HfTiO₄ (space group P4/nbm), started as Pban by r2SCAN0 -> calculated Eg^dir 5.875 eV
Na₅FeF₈ (space group R-3m) by PBE+U -> unit-cell edge length a 6.572 angstrom, lattice parameter c 16.70 angstrom
osbornite (TiN), at 9 GPa by GFN1-xTB (tight binding) -> cell volume per atom 8.9 Å^3/atom; vs measured: TiN (Fm-3m) at ambient pressure: volume 9.49 Å³/atom (diffraction)
SnGeSb₂Te₅ (space group Cm), -1% biaxial strain in the (010) plane by HSE06 -> calculated band gap 0.00 eV
WMoP₂As₂ (space group Cm) by r2SCAN -> E_form -0.29 eV per atom
Ta2MnFe (space group P4/mmm) by PET-OMat-S (machine-learned potential) -> E_form -0.22 eV per atom
PdSi (space group P213) by PBEsol -> calculated density 7.928 g/cm³, average distance from each atom to its closest neighbor 2.561 angstrom, unit-cell edge length a 4.830 angstrom, average Pd-site bond length (7 nearest neighbors) 2.584 angstrom; vs measured: PdSi (Pnma): density 7.69 g/cm³
Ti₂GaAl (space group P4/mmm) by LDA (remark: without LO-TO splitting) -> maximum zone-center phonon frequency (no LO-TO splitting) 313 cm^-1